manganese(II) iodide (space group C2/m); mBJ; magnetic moment 0.0 μB per atom
Mn2ZrTiO6 (space group R3), +0.75% biaxial strain in the (0001) plane; LAK; magnetic moment 0.0 μB per atom
antiferrodistortive europium titanate, ε_biax = +1.2% in the (001) plane; DFT (LDA); magnetic moment 1.4 μB per atom; vs measured: unstrained EuTiO3 (I4/mcm): saturation moment per atom 1.386 μB (powder, in a saturating field, 1.3 K, saturation magnetisation above 1.4 T)
Ba2CaIrO6 (space group Fm-3m); DFT-PBEsol (remark: doubtful); magnetic moment 0.3 μB per atom
Co3 Fe4 Ni1 (space group P4/mmm); WC; magnetic moment 2.1 μB per atom
Al1 Cu1 Mn2 (space group Pmmm), shear strain of +2.25% between the [010] and [100] directions; PBE+rVV10L; magnetic moment 1.3 μB per atom
TmSb (space group Fm-3m); DFT-PBEsol (remark: doubtful: the run may have ended in a false, metastable or unconverged electronic or spin state); magnetic moment 0.8 μB per atom
manganese(II) chloride (space group Fm-3m); rev-vdW-DF2 (remark: not the ground state); magnetic moment 1.7 μB per atom